Calculated properties

AgCrSnS4 (space group P2/m) was studied in DFT-PBEsol, where its average of the 6 shortest interatomic distances from the Sn site equals 2.562 Å.
SrScIr4 (space group F-43m) (+4.5% biaxial strain in the (001) plane) was studied in SevenNet-l3i5 (machine-learned potential), where its strain energy equals 26.39 meV/atom and its average in-plane normal stress (+ tensile, − compressive) equals 4.933 GPa.
SbAlPAs (space group P3m1, no. 156) was studied in RPBE (remark: doubtful: it relaxed to a cell whose proportions differ from the given one's by over 8%), where its mean atomic volume equals 32.2 Å^3/atom.
VWCN (space group Pmm2, no. 25) was studied in MACE-MPA-0 (machine-learned potential) (remark: without LO-TO splitting), where its highest Γ-point phonon frequency equals 489 cm⁻¹.
Within PET-MAD-S 1.6+D3(BJ) (machine-learned potential), A-type La2O3 (-1% biaxial strain in the (0001) plane) is found to have a mean atomic volume of 16.0 Å^3/atom. Experiment gives unstrained La2O3 (Ia-3) a volume of 18.62 Å³/atom (diffraction).
CdMnSSe (space group Cm) was studied in DFT-r2SCAN, where its max. atomic spin moment ms equals 4.303 μ_B.
Within DFT-PBEsol, ringwoodite (Mg2SiO4) (+2% uniaxial strain along [001], other dimensions held) is found to have a strain energy of 3.370 meV/atom and a stress along the uniaxial loading direction (positive for tension) of 6.056 GPa.
Within DFT-PBEsol, Ni10Zn3Si3 (space group Amm2, no. 38) is found to have a calculated VBM–CBM gap of 0.00 eV.
cubic perovskite KTaO3 (-2% biaxial strain in the (001) plane) was studied in DFT-r2SCAN, where its electron effective mass m* equals 0.41 mₑ. Measurements on unstrained KTaO3 (perovskite, Pm-3m) find an electron mass of 0.8 m_e (density-of-states, Seebeck coefficient).
Within PET-OMat-S (machine-learned potential), YSc6N7 (space group R-3m, no. 166) (-0.5% biaxial strain in the (0001) plane) is found to have a strain energy of 0.835 meV/atom and an average in-plane normal stress (+ tensile, − compressive) of -2.240 GPa.
YOH (space group Fddd, no. 70) was studied in DFT-HSE06, where its calculated VBM–CBM gap equals 3.35 eV. In experiments on YOH (fcc), the optical gap is 3.6 eV (film, direct allowed transitions, approximate value).
Se (space group P3121, no. 152) was studied in HSE06@PBE, where its calculated VBM–CBM gap equals 1.00 eV. Measurements on it find a band gap of 1.8 eV (hexagonal selenium, quoted experimental value).
Within DFT-HSE06, YAlN2 (space group P-3m1, no. 164) (remark: doubtful: the step to a band edge, which was taken from another method's bands, may not hold here) is found to have a calculated Eg^dir of 1.844 eV.
AgCrSSe (space group R3m) (+0.5% uniaxial strain along [0001]) was studied in DFT-PBEsol, where its mean atomic volume equals 18.9 Å^3/atom.
Within DFT-r2SCAN, hcp Ni is found to have a mean atomic volume of 10.6 Å^3/atom. Measurements on Ni (Fm-3m) find a volume of 10.94 Å³/atom (293 K, diffraction).
Li2PdIn (space group F-43m, no. 216) was studied in DFT-PBEsol, where its unit cell dimension a equals 6.311 Å, its D_calc equals 6.212 g/cm³ and its avg. NN distance rNN equals 2.733 Å.
Within MACE-MPA-0 (machine-learned potential), Ba3Zr2Te7 (space group I4/mmm, no. 139) is found to have a formation energy per atom of -1.26 eV per atom.
Hf3Ta3BC5 (space group Cm, no. 8) (-1.6% biaxial strain in the (001) plane) was studied in PET-OMat-S (machine-learned potential), where its mean atomic volume equals 11.7 Å^3/atom.
titanite-type MnSi2O5 (spins ferromagnetic) was studied in DFT-PBEsol, where its max. atomic spin moment ms equals 4.004 μ_B.
Within RPBE+D3, InGaAlP3 (space group Cm, no. 8) (at 4 GPa) is found to have a mean atomic volume of 21.4 Å^3/atom.
Al2PSb (space group P3m1) (-1.5% uniaxial strain along [11-20]) was studied in DFT-r2SCAN, where its mean atomic volume equals 24.5 Å^3/atom.
Within DFT (LDA), PtS2 (space group P-3m1) (+2% biaxial strain in the (0001) plane, other dimensions held) (remark: without LO-TO splitting) is found to have a highest Γ-point phonon frequency of 339 cm⁻¹. Experimentally, PtS2 (P-3m1) has a highest zone-centre phonon of 343 cm⁻¹ (film, Raman).
Within DFT-PBE, HfSiO4 (space group F-43m) (+2% biaxial strain in the (001) plane) is found to have a lowest zone-center optical phonon frequency (negative if imaginary) of 74.60 cm⁻¹ and an average high-frequency dielectric constant of 2.238. Experimentally, unstrained HfSiO4 (phase not stated) has an electronic permittivity of 3.8.
Within DFT-PBEsol, Ge3N4 (space group I-43d, no. 220) (remark: doubtful: it includes the strain energy of another functional's geometry) is found to have a formation energy per atom of -0.14 eV per atom. Experimentally, Ge3N4 (phase not stated) has a formation enthalpy of -15.7 kcal/mol (298 K).